{"formula": "Ga4GeBi2Se", "sg": "I-42m", "xc": "DFT-HSE06", "cell volume per atom [Å^3/atom]": 28}
{"formula": "V2MoAl", "sg": "Immm", "xc": "DFT-PBEsol", "cell volume per atom [Å^3/atom]": 14}
{"formula": "Al2Ga5SbAs6", "sg": "R3m", "xc": "HISS+SOC", "cell volume per atom [Å^3/atom]": 23}
{"formula": "PtPdRuTi", "sg": "Pmmm", "xc": "DFT-r2SCAN", "cell volume per atom [Å^3/atom]": 14}
{"formula": "TiGeO4", "sg": "Cmmm", "case": "uniaxially strained by +1.5% along [001]", "xc": "DFT-r2SCAN", "cell volume per atom [Å^3/atom]": 10}
{"formula": "RhPd2Ni3Ca6", "sg": "Immm", "xc": "r2SCAN+rVV10", "cell volume per atom [Å^3/atom]": 20}
{"formula": "LaMnBiO6", "sg": "P312", "xc": "B1WC", "remark": "not the ground state", "cell volume per atom [Å^3/atom]": 14}
{"formula": "GaFeCo2", "sg": "P4/mmm", "xc": "DFT (LDA)", "cell volume per atom [Å^3/atom]": 11, "expt.": "GaFeCo2 (Fm-3m): volume 11.80 Å³/atom (diffraction)"}
{"formula": "Sc2AsTe", "sg": "P63/mmc", "case": "-3% (0001) biaxial strain", "xc": "DFT-HSE06", "cell volume per atom [Å^3/atom]": 22}
{"formula": "Al5Ga2As2Sb5", "sg": "R3m", "case": "uniaxially strained by +1.2% along [0001]", "xc": "DFT-r2SCAN", "cell volume per atom [Å^3/atom]": 28}
{"formula": "SnCdS2", "sg": "R-3m", "xc": "DFT-PBEsol", "cell volume per atom [Å^3/atom]": 22}
{"formula": "AlAgAuY", "sg": "F-43m", "xc": "PET-OMat-S (machine-learned potential)", "cell volume per atom [Å^3/atom]": 20}
{"formula": "ZrKO3", "sg": "C2/m", "xc": "r2SCAN-L", "cell volume per atom [Å^3/atom]": 15}
{"formula": "In2Ir", "sg": "Fm-3m", "xc": "AM05+SOC", "cell volume per atom [Å^3/atom]": 21}
{"formula": "In2Al2N3Sb", "sg": "Cm", "xc": "DFT-r2SCAN", "cell volume per atom [Å^3/atom]": 17}
{"formula": "In2Cu5Au", "sg": "I4/mmm", "xc": "r2SCAN+SOC", "cell volume per atom [Å^3/atom]": 15}
{"formula": "LiKHgTe", "sg": "F-43m", "xc": "DFT-HSE06", "cell volume per atom [Å^3/atom]": 30}
{"formula": "SrAsPN4", "sg": "Cc", "xc": "DFT-r2SCAN", "cell volume per atom [Å^3/atom]": 13}
{"formula": "MgLaBa10", "sg": "I4/mmm", "xc": "DFT-PBEsol", "cell volume per atom [Å^3/atom]": 52}
{"formula": "rutile TiO2", "sg": "P42/mnm", "xc": "LDA+U", "cell volume per atom [Å^3/atom]": 11, "expt.": "volume 10.38 Å³/atom (diffraction)"}
{"formula": "Hf3ZrGe4Sb4", "sg": "I4mm", "xc": "AM05", "cell volume per atom [Å^3/atom]": 20}
{"formula": "Mg2HgS2Se", "sg": "R3m", "xc": "DFT (LDA)", "cell volume per atom [Å^3/atom]": 24}
{"formula": "InMg2Rh3", "sg": "P-3m1", "xc": "DFT-PBEsol", "cell volume per atom [Å^3/atom]": 15}
{"formula": "pyrochlore Lu2V2O7", "sg": "Fd-3m", "case": "at 9 GPa", "xc": "DFT-r2SCAN", "cell volume per atom [Å^3/atom]": 11}